beta-Y₂Si₂O₇ [C2/m] by MACE-MPA-0 (machine-learned potential) => mean atomic volume 13 Å3/atom; vs measured: volume 12.91 Å³/atom (100 K, diffraction)
HfO₂ [C2/m] by DFT-PBEsol => total energy with respect to the anatase phase 51.84 meV atom⁻¹
GeSi₃C₃Sn [Pm], +1.5% uniaxial strain along [001], other dimensions held by DFT-r2SCAN => nearest-neighbor distance averaged over all atoms 1.991 Å, distance from silicon to the closest atom in its first coordination shell 1.867 Å, longest Si–neighbour distance in the first coordination sphere 2.054 Å
MoSeTe, sheet by DFT-PBE (remark: doubtful) => ionisation energy 4.1 eV
Sn₂SiGe₃ [Cm] by DFT-r2SCAN => lattice constant a 13.85 Å, unit-cell parameter b 4.196 Å, cell parameter along the c axis 5.951 Å, mass per unit volume 5.132 g/cc, nearest-neighbor distance averaged over all atoms 2.483 Å, angle between the a and c axes of the conventional cell 115.2 deg
LaY2ScO6 [P3m1] by WC => heat of formation -3.7 eV atom⁻¹
gamma-Ta₂Ba₄O₉ [P6₃/m], +2.4% biaxial strain in the (0001) plane, other dimensions held by HSEsol => theoretical lowest direct bandgap 5.545 eV
NbHf₃O₈ [P-4m2], +2% biaxial strain in the (001) plane by DFT-PBE => (001) out-of-plane strain -0.852 %
GaAgPtIn [F-43m] by DFT-PBE (remark: doubtful) => average DOS within approximately ±0.2 eV of the Fermi level 0.246 states/eV per atom
Ga2TeSe [P-6m2] by PBE+D3(BJ) => elastic constant C33 37.83 GPa, elastic constant C44 9.71 GPa
ZnCdS₂ [P3m1], +0.5% biaxial strain in the (0001) plane by DFT-PBEsol => mean atomic volume 22 Å3/atom
TaSi₃C₄ [P3m1], -3% uniaxial strain along [11-20] by PET-MAD-S 1.6 (machine-learned potential) => mean atomic volume 11 Å3/atom